PtIr(112̄0) surface in No. 166, 9.6 Å thick; DFT-PBEsol; work function: 5.24 eV
wurtzite InN in P63mc, (11-20) surface, 9.0 Å film; DFT-HSE06; calculated smallest direct gap: 1.150 eV; vs experiment: bulk InN (P63mc): band gap 0.7 eV (300 K, direct)
NaLi₂C₃ in No. 44; optB88-vdW (remark: doubtful: it includes the strain energy of another functional's geometry); energy of mixing from LiC and NaC in the Immm structure: 42.10 meV/atom
Mo₃S₄SeTe in No. 8, P_{S} defect (site 1 of 4), 1 of 20 replaced; r²SCAN+rVV10; calculated widest gap near the Fermi level: 0.799 eV; calculated gap between filled and empty levels: 0.000 eV
Ag2CuAl in P3m1, (11-20) surface, 8.5 Å film; DFT-PBE (remark: doubtful: it includes the strain energy of another functional's geometry); surface energy: 1.01 J/m2
Tl₂SiF₆ in No. 225, Vac_{F}⁰ defect, 36-atom supercell; DFT-PBE; net spin moment of the cell: 1 μB; largest spin moment on one atom: 0.530 μB
In5PAs4 in R3m, (11-20) surface, 6.4 Å film; PET-MAD-S 1.6 (machine-learned potential); surface energy: 0.65 J/m2
demicheleite-(I) (BiSI); DFT (LDA) (remark: doubtful: it includes the strain energy of another functional's geometry); energy of formation: -0.65 eV/atom; vs experiment: formation enthalpy -121.7 kJ/mol (powder, 298 K, EMF of concentration cells)
SrBaPbF₆ in No. 156; DFT-PBEsol; transverse speed of sound in a polycrystal: 2.151 km/s; elastic Debye temperature: 276.9 K
Ti2CN in Pmmn, (100) surface, 6.0 Å film; optB88-vdW (remark: doubtful: it includes the strain energy of another functional's geometry); surface energy: 3.49 J/m2
Ca₃Zr₃Sn₂C₂ in No. 115, Vac_{Zr}⁰ defect (site 1 of 2), 30-atom supercell; DFT-PBEsol; density of states within about 0.4 eV of the Fermi level: 0.315 states/eV per atom
Ba₂SrTi₃O₉ in No. 65; rSCAN (remark: doubtful); hole mass (harmonic mean over directions): 1.219 m_e